DFT (PBEsol) gives Co7 Nb2 (C2/m) (P = 10 GPa) an a-axis length of 4.458 Å, a unit-cell parameter b of 7.849 Å, a unit-cell parameter c of 5.976 Å, a D_calc of 9.896 g/cc, an average nearest-neighbour interatomic distance of 2.339 Å and a minimum first-shell distance around Nb of 2.604 Å. As measured, Co7 Nb2 (C2/m) has a = 4.587, b = 8.151, c = 6.222 Å (synchrotron powder X-ray diffraction, on the paper's own axes).
DFT (r2SCAN) predicts that PdAu3Sn6 (P3m1) (-1.6% biaxial strain in the (0001) plane) has an a-axis length of 4.478 Å, a unit-cell parameter c of 13.43 Å, a D_calc of 10.04 g/cc, an average nearest-neighbour interatomic distance of 2.793 Å, a minimum first-shell distance around Pd of 2.720 Å and a longest Pd bond length in the first coordination shell of 2.893 Å.
rev-vdW-DF2 predicts that S2 Se2 Sn1 V1 (Pm) (under biaxial strain of +3% in the (100) plane) has an a-axis length of 5.568 Å, a unit-cell parameter b of 3.632 Å, a unit-cell parameter c of 6.673 Å, a D_calc of 4.820 g/cc, an average nearest-neighbour interatomic distance of 2.465 Å and a minimum first-shell distance around Se of 2.419 Å.
DFT (r2SCAN) predicts that Ge2 Hf2 Ni4 Si2 Zr1 (Immm) has an a-axis length of 3.849 Å, a unit-cell parameter b of 6.423 Å, a unit-cell parameter c of 12.74 Å, a D_calc of 9.327 g/cc and an average nearest-neighbour interatomic distance of 2.462 Å.
DFT (r2SCAN) gives Nb3 Pd1 (Pm-3n) an a-axis length of 5.175 Å, a D_calc of 9.231 g/cc and an average nearest-neighbour interatomic distance of 2.664 Å.
DFT (r2SCAN) predicts that Ag1 Au2 Sn4 (R-3m) has an a-axis length of 4.550 Å, a unit-cell parameter c of 28.16 Å, a D_calc of 9.638 g/cc, an average nearest-neighbour interatomic distance of 2.827 Å, a minimum first-shell distance around Ag of 2.794 Å and a longest Ag bond length in the first coordination shell of 2.952 Å.
DFT (PBEsol) gives Co10 Fe1 Ni1 (Pmm2) (P = 10 GPa) an a-axis length of 2.427 Å, a unit-cell parameter b of 11.82 Å, a unit-cell parameter c of 4.204 Å, a D_calc of 9.694 g/cc, an average nearest-neighbour interatomic distance of 2.405 Å and a minimum first-shell distance around Co of 2.397 Å.
DFT (r2SCAN) predicts that In1 N2 Pb1 Ti4 (P-6m2) (under biaxial strain of -1.2% in the (0001) plane) has an a-axis length of 3.130 Å, a unit-cell parameter c of 13.81 Å, a D_calc of 7.672 g/cc, an average nearest-neighbour interatomic distance of 2.321 Å, a minimum first-shell distance around N of 2.093 Å and a longest N bond length in the first coordination shell of 2.099 Å.
DFT (PBEsol) predicts that Pb4 S1 Se2 Te1 (P4/mmm) has an a-axis length of 4.351 Å, a unit-cell parameter c of 12.29 Å, a D_calc of 8.184 g/cc and an average nearest-neighbour interatomic distance of 3.001 Å.
r2SCAN+D3(BJ) predicts that Hf1 S1 Te7 Zr3 (P3m1) (under biaxial strain of -1.6% in the (0001) plane) has an a-axis length of 3.874 Å, a unit-cell parameter c of 26.83 Å, a D_calc of 6.560 g/cc, an average nearest-neighbour interatomic distance of 2.829 Å, a minimum first-shell distance around Hf of 2.860 Å and a longest Hf bond length in the first coordination shell of 2.860 Å.
HSE06+D3 predicts that C₇H₅IO₂ (P2₁) has an a-axis length of 4.202 Å, a unit-cell parameter b of 5.930 Å, a unit-cell parameter c of 14.55 Å, a D_calc of 2.276 g/cc, an average nearest-neighbour interatomic distance of 1.197 Å and a cell angle beta (conventional cell) of 93.34 degrees.
DFT (r2SCAN) predicts that D8m pentatungsten trisilicide (P = 6 GPa) has an a-axis length of 9.564 Å, a unit-cell parameter c of 4.896 Å, a D_calc of 14.88 g/cc, an average nearest-neighbour interatomic distance of 2.493 Å, a minimum first-shell distance around W of 2.448 Å and a longest W bond length in the first coordination shell of 3.192 Å. Measurements on W5Si3 (W5Si3-type, D8m, I4/mcm) at ambient pressure find a density of 14.56 g/cm³ (X-ray). Measurements on W5Si3 (tetragonal, I4/mcm) at ambient pressure find a = 9.64 Å.